Computed values

uranium arsenide (UAs) (P6_3/mmc), initial structure: NiAs type
functional: DFT-LDA
net spin moment: 1.14 μB per atom

rock-salt indium phosphide (Fm-3m), P = 1 GPa
functional: MACE-MPA-0 (machine-learned potential)
polycrystalline shear modulus in the Voigt-Reuss-Hill approximation: 37.95 GPa
VRH Young's modulus: 99.44 GPa
elastic modulus C11: 156.6 GPa
elastic modulus C12: 52.61 GPa
elastic modulus C44: 30.68 GPa
Poisson's ratio from the Hill-averaged bulk and shear moduli: 0.310
expt.: InP (F-43m) at ambient pressure: shear modulus = 34.3 GPa (isotropic average of measured elastic constants), Young's modulus = 89 GPa, Poisson's ratio = 0.292 (isotropic average of measured elastic constants)

Al8Ag2Ni3Rh3 (P4/mmm)
functional: PET-OMat-S (machine-learned potential)
elastic modulus C44: 93.52 GPa
Poisson's ratio from the Hill-averaged bulk and shear moduli: 0.333
isotropic aggregate VP: 5.672 km/s
S-wave velocity of the polycrystalline material: 2.841 km/s
Debye characteristic temperature from elastic data: 396.4 K

GeMnSe4 (C2/m)
functional: PBEsol+DMFT
calculated band gap: 0.00 eV

Ag5Si (Amm2), uniaxial strain ∥ [100]: +3%
functional: r2SCAN meta-GGA
DOS within ~0.2 eV of EF: 0.288 states/eV per atom
strain energy Es: 3.455 meV/atom
stress along the uniaxial loading direction (positive for tension): 2.285 GPa

In3Sr (Pm-3m)
functional: GGA-PBEsol
theoretical density: 6.626 g/cm3
mean nearest-neighbor separation: 3.370 Å
unit-cell edge length a: 4.766 Å
mean distance between the strontium site and the 12 closest atoms: 3.370 Å

Bi2FeTa6 (P-62m), keeping the Zr6FeBi2 lattice
functional: GGA-PBEsol
DOS within ~0.2 eV of EF: 1.169 states/eV per atom

GaAl4AsSb4 (Imm2)
functional: TASK
hole eff. mass (directional harmonic avg.): 0.222 m_e

B2 TiAu (Pm-3m)
functional: AM05
DOS within ~0.2 eV of EF: 1.740 states/eV per atom
Fermi-surface average of vF: 2.604 10⁵ m/s
highest spin magnetic moment among all atomic sites: 0.000 μB
expt.: TiAu (orthorhombic Pmma): ordered moment = 0.15 μB (for Ti, neutron diffraction)

Hg4Cd4Se7Te (Pmm2)
functional: HSE06 hybrid DFT
calculated min. direct gap: 0.460 eV

RhAgCs2Cl6 (Fm-3m)
functional: r2SCAN meta-GGA
unit-cell edge length a: 10.18 Å
theoretical density: 4.338 g/cm3
mean nearest-neighbor separation: 2.660 Å

Mn3SnGe2 (P6/mmm)
functional: HSE03
calculated band gap: 0.00 eV

In3GaNAs3 (R3m)
functional: r2SCAN meta-GGA
cell volume per atom: 24.2 Å^3/atom

silver aluminum sulfide (AgAlS2) (P3m1)
functional: r2SCAN meta-GGA
cell volume per atom: 18.3 Å^3/atom
expt.: volume = 18.14 Å³/atom (diffraction)

TaGeAs (P4/nmm)
functional: r2SCAN meta-GGA
theoretical density: 10.73 g/cm3
mean nearest-neighbor separation: 2.667 Å
unit-cell edge length a: 3.588 Å
length of lattice vector c: 7.894 Å
mean distance between the arsenic site and the 9 closest atoms: 2.885 Å

AlCu4Pt2 (R3m)
functional: r2SCAN meta-GGA
ΔEf: -0.14 eV atom⁻¹